{"formula": "Al3P2As", "sg": "I-4m2", "case": "+1.5% biaxial strain in the (001) plane", "xc": "GGA-PBEsol", "mean atomic volume [Å³/atom]": 21.6}
{"formula": "Ru2Ni", "sg": "P-3m1", "xc": "TM", "calculated energy gap [eV]": 0.00}
{"formula": "AlN4Sc2Y", "sg": "Cmmm, No. 65", "case": "+3.6% biaxial strain in the (010) plane", "xc": "GGA-PBEsol", "strain energy Es [meV per atom]": 28.07, "mean in-plane stress (negative in compression) [GPa]": 10.12}
{"formula": "scheelite-type lutetium orthovanadate", "case": "+2.4% biaxial strain in the (110) plane, other dimensions held", "xc": "r²SCAN", "lowest ω_opt(Γ) (< 0 if imaginary) [1/cm]": 95.87, "average ε∞": 4.716, "mean long-wavelength refractive index": 2.172}
{"formula": "ordered WS1.25Se0.75", "sg": "P3m1, No. 156", "case": "at 1 GPa", "xc": "optB86b-vdW", "mean atomic volume [Å³/atom]": 18.5}
{"formula": "ordered Ga0.25Al0.75N", "sg": "R-3m, No. 166", "case": "-1% biaxial strain in the (0001) plane", "experiment": "Ga0.25Al0.75N (alloy, wurtzite, P63mc): band gap = 5.25 eV (film, 300 K, deep-UV photoluminescence)", "xc": "MN15", "calculated smallest direct gap [eV]": 7.724}
{"formula": "CrCuTe4", "sg": "P2/m, No. 10", "case": "+3% biaxial strain in the (100) plane, other dimensions held", "xc": "HSEsol", "calculated energy gap [eV]": 0.00}
{"formula": "CaLaPdAu", "sg": "Amm2", "case": "on the lattice of CaLaPdCu", "xc": "WC", "electronic density of states near the Fermi level (within about 0.2 eV) [states/eV per atom]": 0.639, "mean carrier speed at the Fermi energy [10⁵ m/s]": 4.377}
{"formula": "NbMo2Se2Te4", "sg": "P3m1", "case": "-4.5% biaxial strain in the (0001) plane, other dimensions held", "xc": "HISS+SOC", "electronic density of states near the Fermi level (within about 0.2 eV) [states/eV per atom]": 0.365}
{"formula": "PtAs2", "sg": "Pa-3", "xc": "r²SCAN", "remark": "without LO-TO splitting", "top zone-centre optical mode [1/cm]": 288}
{"formula": "germanium disulfide", "sg": "Fdd2, No. 43", "experiment": "volume = 24.82 Å³/atom (diffraction)", "xc": "GGA-PBEsol", "mean atomic volume [Å³/atom]": 27.5}
{"formula": "Ru2GaAl", "sg": "P4/mmm", "xc": "GGA-PBEsol", "mean atomic volume [Å³/atom]": 13.3}
{"formula": "AgMg4Rh", "sg": "P4/mmm, No. 123", "xc": "r²SCAN", "intrinsic resistivity at 300 K [μΩ·cm]": 6.0}
{"formula": "As6In7P", "sg": "R3m, No. 160", "case": "at 4 GPa", "xc": "r²SCAN", "remark": "without LO-TO splitting", "top zone-centre optical mode [1/cm]": 338}
{"formula": "Pd2CuSn2", "sg": "P-3m1", "xc": "BEEF-vdW", "remark": "without LO-TO splitting", "top zone-centre optical mode [1/cm]": 168}
{"formula": "MnO4W", "sg": "Cmmm, No. 65", "experiment": "MnO4W (P2/c): volume = 11.58 Å³/atom (diffraction)", "xc": "PET-OMat-S (machine-learned potential)", "remark": "doubtful: it relaxed to a cell whose proportions differ from the given one's by over 8%", "mean atomic volume [Å³/atom]": 11.4}